First-principles data

formula & symmetry & system & expt. & method & bulk elastic modulus [GPa] \\
\hline
monoclinic KNaV2O6 & C2/c & - & - & r2SCAN meta-GGA & 39 \\
MoPt2-type VPt2 & - & - & - & r2SCAN meta-GGA & 271 \\
CoZnGe & P4/nmm & - & - & r2SCAN meta-GGA & 133 \\
Ba2PbPtO6 & Fm-3m & - & - & DFT (PBE) & 86 \\
NiCu2ZnSb2 & Pmm2 & - & - & r2SCAN meta-GGA & 101 \\
tetragonal RbNaS & P4/nmm & - & - & DFT (PBE) & 22 \\
tetragonal LiRhIrGa4 & P4/mmm & - & - & r2SCAN meta-GGA & 137 \\
tetragonal NiIr2 & P4/mmm & - & - & r2SCAN meta-GGA & 319 \\
Li3B2 & P-6m2 & - & - & r2SCAN meta-GGA & 35 \\
monoclinic Dy4O4(BO3)Cl & P2_1/c & - & - & r2SCAN+rVV10 & 131 \\
rhombohedral Sc2ZrC2Cl2 & R-3m & - & - & r2SCAN+rVV10 & 67 \\
BiB3O6 & R3 & - & BiB3O6 (C2): bulk modulus 38 GPa (high-pressure powder XRD) & r2SCAN meta-GGA & 160 \\
trigonal Yb2AgAuSb2 & P3m1 & spin polarization neglected & - & r2SCAN meta-GGA & 65 \\
VO & Pm-3m & - & - & r2SCAN meta-GGA & 244 \\
tetragonal KHF2 & - & - & bulk modulus 25.1 GPa (powder) & DFT (PBE) & 24 \\
Cr5MnAs2 & P-4m2 & no spin & - & DFT (PBE) & 236 \\